| Compound | Space group | Theory | Remark | Result | measured |
|---|---|---|---|---|---|
| Na₂Sc₂RhO₆ | #12 | DFT (r2SCAN) | - | m* of holes at 2° from the a-axis 2.6 m₀; hole eff. mass (b direction) 6.0 m₀; hole effective mass at 2° from the c* axis 36 m₀ | - |
| Gd₂SbI₂ | #164 | r2SCAN+rVV10 | - | 5d-projected electron count per Gd site in the occupied bands 2.1; 4f-projected electron count per Gd site in the occupied bands 7.1; EF-referenced center of mass of the occupied Gd 4f partial DOS -6.39 eV; 5s-projected electron count per Sb site in the occupied bands 1.5; EF-referenced center of mass of the occupied Sb 5s partial DOS -9.88 eV; 5p-projected electron count per Sb site in the occupied bands 3.8 | - |
| Li₄GaBr₅ | #156 | r2SCAN+rVV10 | - | energy above hull (E_hull) 86 meV/atom; cohesive energy per atom 3.13 eV/atom; ρ_calc 3.08 g/cm³ | - |
| La₃Ge₇ | #65 | DFT (r2SCAN) | - | density of electronic states at εF 0.46 per eV per atom | - |
| CaLaAl₃O₇ | #35 | DFT (r2SCAN) | - | energy above hull (E_hull) 13 meV/atom; cohesive energy per atom 6.49 eV/atom; ρ_calc 3.94 g/cm³ | - |
| LaRh₂Ge₂ | #129 | DFT (r2SCAN) | - | bulk modulus K 140 GPa | - |
| Y8GaGe3Se4 | R-3m | r2SCAN+rVV10 | - | 4d-projected electron count per Y site in the occupied bands 2.0; EF-referenced center of mass of the occupied Y 4d partial DOS -2.58 eV; 4s-projected electron count per Ga site in the occupied bands 1.2; EF-referenced center of mass of the occupied Ga 4s partial DOS -5.93 eV; 4p-projected electron count per Ga site in the occupied bands 2.4; EF-referenced center of mass of the occupied Ga 4p partial DOS -0.99 eV | - |
| BaAgZnSb₂ | #119 | r2SCAN+rVV10 | - | reflectivity at 450 nm 46 %; reflectivity at 550 nm 43 %; reflectivity at 633 nm 41 %; reflectivity at 650 nm 40 % | - |
| Rb₃Ce₃MgSe₈ | #166 | r2SCAN+rVV10 | - | Drude plasma energy ħΩ_p 0.12 eV; r.m.s. Fermi speed 0.12 ×10⁵ m/s; electrical resistivity times electron MFP 450 ×10⁻¹⁶ Ω m²; min. plasma freq. 0.01 eV; largest principal plasma frequency 0.15 eV; ρλ product along the best axis 302 ×10⁻¹⁶ Ω m² | - |
| CeBe13 | Fm-3c | DFT (r2SCAN) | - | average volume per atom 9.8 A^3/atom | volume 9.97 Å³/atom (100 K, diffraction) |
| C₆H₁₄O₉ | #15 | r2SCAN+rVV10 shifted to the HSE06 gap | - | refractive index n along [010] at λ = 589 nm 1.57; refractive index nc at 589 nm 1.59; refractive index along the a axis at 589 nm 1.62 | - |
| ordered Zr₀.₅Ti₁.₅Ru | #123 | DFT (r2SCAN) | - | shear modulus 83.5 GPa; E 213 GPa; Poisson's ratio 0.28; ρ_calc 7.48 g/cm³; bulk modulus under hydrostatic loading 158 GPa; universal anisotropy index A^U 0.28 | - |
| LaIrAl | Pnma | DFT (r2SCAN) | - | main component Vzz of the EFG tensor at La -6.98 ×10²¹ V/m²; η of the EFG at La 0.52; absolute value of the nuclear quadrupole coupling constant of lanthanum 34.7 MHz; highest nuclear quadrupole resonance frequency of lanthanum 7.23 MHz; main component Vzz of the EFG tensor at Al -2.31 ×10²¹ V/m²; η of the EFG at Al 0.60 | - |
| Tl₃Tm₂ScTe₆ | #12 | r2SCAN+rVV10 | 4f levels left out | calculated band gap Eg 0.52 eV | - |
| Mn₂VO₅ | #15 | r2SCAN+U | - | calculated slope of the minimum direct gap vs. ln(V/V0) -3.93 eV; d ln M/d ln V 0.25; bulk modulus under hydrostatic loading 109 GPa | - |
| rock-salt KBr | Fm-3m | r2SCAN+rVV10 | - | average volume per atom 35.0 A^3/atom | volume 35.69 Å³/atom (diffraction) |
| MoMnCo₂ | #225 | DFT (r2SCAN) | - | calculated band gap Eg 0.00 eV | - |
| manganese iron cyclotetraphosphate | #15 | r2SCAN+U | - | calculated band gap Eg 3.78 eV | - |
| YCuGa₆ | #123 | DFT (r2SCAN) | - | wavelength of the dip in R(λ) 560 nm; dip reflectivity R_dip 61 % | - |
| vanadium pentafluoride | #4 | r2SCAN+rVV10 | - | average volume per atom 12.8 A^3/atom | VF5 (Pnma): volume 14.16 Å³/atom (diffraction) |
| Sr₃Pt₄Al₄ | #217 | DFT (r2SCAN) | - | abs. cross section per particle volume (small sphere in water, 400–700 nm) 22 μm²/μm³; abs. cross section per particle volume (small sphere in water, 700–1350 nm) 7.0 μm²/μm³ | - |
| C₈H₁₆MnN₈O₆ | #14 | r2SCAN+rVV10 | - | hole eff. mass (a direction) 41 m₀ | - |
| IrBe₂ | #63 | DFT (r2SCAN) | - | calculated fundamental gap including spin–orbit effects 0.00 eV | - |
| SrHg₂In₂ | #139 | DFT (r2SCAN) | - | Re(ε) at 633 nm -6.3; imaginary relative permittivity (2nk) at 633 nm 20 | - |